DFT-HSE06 predicts that MgPdInSn (P3m1) has a formation energy from the elements of -0.4 eV/atom.

DFT (LDA) predicts that Cu2HgSnSe2Te2 (Fmm2) (remark: doubtful: it includes the strain energy of another functional's geometry) has a formation energy from the elements of -0.2 eV/atom.

In the lab, K2PtF6 (P-3m1) shows a formation enthalpy of -2055 kJ/mol (at 298 K, by solution calorimetry). rev-vdW-DF2 gives K₂PtF₆ (Fm3̄m) (remark: doubtful: it includes the strain energy of another functional's geometry) a formation energy from the elements of -2.3 eV/atom.

optB86b-vdW gives Hf₂MoIn (P4/mmm) a formation energy from the elements of -0.2 eV/atom.

DFT (LDA) predicts that Cu₄SiGeSe₆ (Cm) (remark: doubtful: it includes the strain energy of another functional's geometry) has a formation energy from the elements of -0.2 eV/atom.

DFT (LDA) gives ZrRuNiAl (F4̄3m) a formation energy from the elements of -0.6 eV/atom.

SCAN gives Hf₂S₄Br₃Cl (P1) (remark: doubtful: it includes the strain energy of another functional's geometry) a formation energy from the elements of -1.4 eV/atom.

PET-OMat-S (machine-learned potential) gives NbTa₅C₆ (P3̄m1) a formation energy from the elements of -0.6 eV/atom.

DFT (LDA) predicts that Sr₄RuN₄ (C2/c) (remark: doubtful: it includes the strain energy of another functional's geometry) has a formation energy from the elements of -0.7 eV/atom.

DFT (LDA) predicts that SiC₂P₄ (Pn3̄m) has a formation energy from the elements of 1.7 eV/atom.

r²SCAN+D4+SOC gives KAgCdS₂ (P2/c) a formation energy from the elements of -0.8 eV/atom.

DFT-PBEsol gives AuPd₃In₂ (Amm2) a formation energy from the elements of -0.5 eV/atom.

SevenNet-l3i5 (machine-learned potential) gives ScAl2Si (I4/mmm) a formation energy from the elements of -0.4 eV/atom.

rev-vdW-DF2 gives AgBO₂ (C2/m) a formation energy from the elements of -1.6 eV/atom.

PBEsol+SOC gives LaAgPt₂Al₂ (Cccm) (remark: doubtful: it includes the strain energy of another functional's geometry) a formation energy from the elements of -0.8 eV/atom.

DFT-r2SCAN gives Ti₂Si₃C₅ (R3m) a formation energy from the elements of -0.3 eV/atom.